## half-Heusler TiPtGe (F-43m), +2.4% biaxial strain in the (110) plane
HSE results
density ρ: 9.786 g/cm3
mean nearest-neighbour distance: 2.571 Å
shortest Ge–neighbor distance in the first coordination shell: 2.575 Å
first-shell Ge bond distance (max.): 2.609 Å
strain component in the direction normal to (110): -2.025 %

## BaYZn2Ga2 (P-3m1)
r²SCAN results
computed VBM–CBM gap: 0.0 eV

## Cr2GaN (P63/mmc)
r²SCAN results
magnetic moment per atom: 1.2 Bohr magnetons per atom

## V4MnIr5 (P4/mmm, #123)
LDA results
N(E) within ~0.2 eV of E_F: 1.070 states/eV per atom
spin polarization near E_F: 1.28 %
max. atomic spin moment m_s: 0.892 Bohr magnetons

## Mn5CuGe2 (Amm2, #38), -2% uniaxial strain along [010]
r²SCAN results
N(E) within ~0.2 eV of E_F: 0.745 states/eV per atom
spin polarization near E_F: -39.37 %
max. atomic spin moment m_s: 3.618 Bohr magnetons
E_strain: 12.77 meV atom⁻¹
uniaxial tensile stress (negative in compression): -6.209 GPa

## La4PdPt3Si4 (C2, #5), +1% biaxial strain in the (001) plane
PET-OMat-S (machine-learned potential) results
E_strain: 1.815 meV atom⁻¹
average in-plane stress (tensile positive): 1.232 GPa

## CdZn4S2Se3 (R3m, #160), +1.2% biaxial strain in the (0001) plane
Stillinger-Weber (force field) results
E_strain: 2.574 meV atom⁻¹
average in-plane stress (tensile positive): 1.528 GPa

## Ta2TiSiC4 (P3m1), +2% biaxial strain in the (10-10) plane, other dimensions held
vdW-DF-C09 results
N(E) within ~0.2 eV of E_F: 0.498 states/eV per atom

## RuCo4Ni3 (C2/m, #12)
SevenNet-l3i5 (machine-learned potential) results
Voigt–Reuss–Hill shear modulus: 95.55 GPa
E_VRH: 251.2 GPa
VRH Poisson's ratio: 0.315
isotropic aggregate V_P: 6.072 km s⁻¹
speed of sound (shear waves, polycrystal): 3.159 km s⁻¹
Debye temperature from elastic wave velocities: 471.5 K

## Hf2VRu (P4/mmm, #123)
LDA results
remark: not the ground state; doubtful: it includes the strain energy of another functional's geometry
ΔH_f: -0.3 eV atom⁻¹

## C4H8CuN2O4 (P21/c, #14), at 2 GPa
MVS results
max. atomic spin moment m_s: 0.610 Bohr magnetons

## Y3Tl (Pm-3m, #221), +1.5% biaxial strain in the (111) plane
SevenNet-0 (machine-learned potential) results
E_strain: 1.825 meV atom⁻¹
average in-plane stress (tensile positive): 0.665 GPa

## LiRhSi2O6 (R3, #146)
CHGNet 0.3.0 (machine-learned potential) results
volume: 9 Å³/atom

## Ni7Ge (P-6m2)
r²SCAN results
N(E) within ~0.2 eV of E_F: 1.224 states/eV per atom
spin polarization near E_F: -69.90 %
max. atomic spin moment m_s: 0.791 Bohr magnetons

## LaYTa2O8 (C2)
r²SCAN results
shortest Y–neighbor distance in the first coordination shell: 2.314 Å
first-shell Y bond distance (max.): 2.494 Å

## BiSeBr (bismuth selenobromide) (P63mc, #186)
r²SCAN+D4 results
ΔH_f: -0.7 eV atom⁻¹

## InGaAl3Sb5 (R3m, #160), +3% biaxial strain in the (0001) plane
rMS-RPBEl results
remark: doubtful: the gap is so narrow that the bands may be crossed or inverted
computed VBM–CBM gap: 0.0 eV

## Ti2CrCN2 (Fmm2, #42), at 12 GPa
GGA-PBEsol results
computed VBM–CBM gap: 0.0 eV

## Cu2HgPbS2Se2 (Fmm2)
r²SCAN results
ΔH_f: -0.3 eV atom⁻¹

## Pt6Cu2Zn (Fmmm)
LDA results
ΔH_f: -0.2 eV atom⁻¹

## C18H8N4O2 (C2/m, #12), at 1 GPa
r²SCAN+D3(BJ) results
lowest Γ-point phonon frequency excluding acoustic modes (imaginary reported as negative): 61.36 cm-1

## Li2ZnTi3O8 (P213, #198), -0.8% biaxial strain in the (001) plane
r²SCAN results
computed VBM–CBM gap: 3.7 eV

## Pb2TeSe6 (P-31m, #162)
BEEF-vdW results
computed VBM–CBM gap: 0.0 eV

## ScAgCr2O8 (I-4m2, #119), at 12 GPa
mBJ results
hole effective mass m_h* harmonically averaged over directions: 2.016 m_e

## TiTaRu3Al3 (Pmm2, #25)
PET-MAD-S 1.6 (machine-learned potential) results
lowest Γ-point phonon frequency excluding acoustic modes (imaginary reported as negative): -36.44 cm-1

## ordered Ba0.5Sr0.5Si2 (P6/mmm, #191), on the lattice of BaCaSi4
HSEsol results
computed VBM–CBM gap: 0.0 eV

## Li2Cu2CrTe4 (C2/m, #12)
r²SCAN results
mean distance d_avg of the 14 nearest atoms from the Li site: 3.330 Å

## Ag5Zn2 (P-1)
r²SCAN results
volume: 16 Å³/atom

## SbS2 (C2/m, #12)
PBEsol+D3 results
computed VBM–CBM gap: 0.7 eV

## hexagonal lithium peroxide (P63/mmc, #194), +0.75% uniaxial strain along [1-100]
DD-r²SCANH results
computed VBM–CBM gap: 6.6 eV
experiment: unstrained LiO (P63/mmc): optical gap 3.0 eV (powder, 295 K, UV/Vis diffuse reflectance)

## CsKMgPb (Ama2)
GGA-PBEsol results
ΔH_f: -0.1 eV atom⁻¹

## Cr4C3O (Cmmm, #65)
SevenNet-0 (machine-learned potential) results
remark: doubtful: it relaxed to a cell whose proportions differ from the given one's by over 8%
lowest Γ-point phonon frequency excluding acoustic modes (imaginary reported as negative): 129.7 cm-1